We ran PBE on neutral antisite Ge on the Sn sublattice (Ge_Sn) (site 2 of 2) in Sn₂GeSiO₈ (Pmmm) (24-atom cell, from the pure elements) and found that its energy of formation is 0.26 eV. We ran PBE+D3(BJ) on Se-site As (As_Se) (site 2 of 6) in Ta₂Se₃Te (P3m1) (1 in 18) and found that its substitution energy E_sub is 0.97 eV. We ran PBE+D3(BJ) on a (010) slab of SnGeO₄ (Pmn2₁) (9.3 Å film) and found that its computed electronic band gap is 1.46 eV. When a (001) slab of monoclinic zinc tungstate (5.0 Å film) is calculated with HSE06@PBE, the CBM depth below vacuum is 3.36 eV. We ran PBEsol on rock-salt BaS (Fm-3m) and found that its enthalpy of formation is -2.14 eV per atom. Measurements on BaS (Fm-3m) find a formation enthalpy of -459 kJ/mol, or -2.38 eV/atom (298 K, thermochemical tables). We ran PBE on a neutral vacant La site (Va_La) in strontium lanthanum copper oxide SrLaCuO₄ (I4mm) (35-atom cell) and found that its density of states N(E) averaged over approximately E_F ± 0.4 eV is 0.315 states/eV per atom. When Zr-site Bi (Bi_Zr) in cubic perovskite barium zirconate (1 in 8) is calculated with PBE (remark: doubtful), the net spin magnetisation per cell is 0.407 μ_B and the largest local magnetic moment (spin contribution) is 0.054 μ_B. When a (0001) slab of C40 vanadium disilicide (10.5 Å film) is calculated with PBEsol, the net magnetic moment μ is 0.19 Bohr magnetons per atom. When neutral antisite Cr on the Ta sublattice (Cr_Ta) in CrTaO₄ (chromium tantalate) (Cmmm) (24-atom cell) is calculated with PBE, the density of states N(E) averaged over approximately E_F ± 0.4 eV is 0.215 states/eV per atom, the spin polarization near the Fermi level is 100 %, the net spin magnetisation per cell is 13 μ_B and the largest local magnetic moment (spin contribution) is 2.796 μ_B. We ran SCAN on the indium aluminum arsenide InAl₃As₄ (Amm2) and found that its hole effective mass (harmonic mean over directions) is 0.215 m0. We ran PBEsol on a (112̄0) slab of Zr₂CN (R3̄m) (8.2 Å film) and found that its surface energy σ is 3.19 J m-2. When the (110) surface of HfTiN2 (P4/mmm) (8.8 Å film) is calculated with r2SCAN, the surface energy σ is 1.59 J m-2.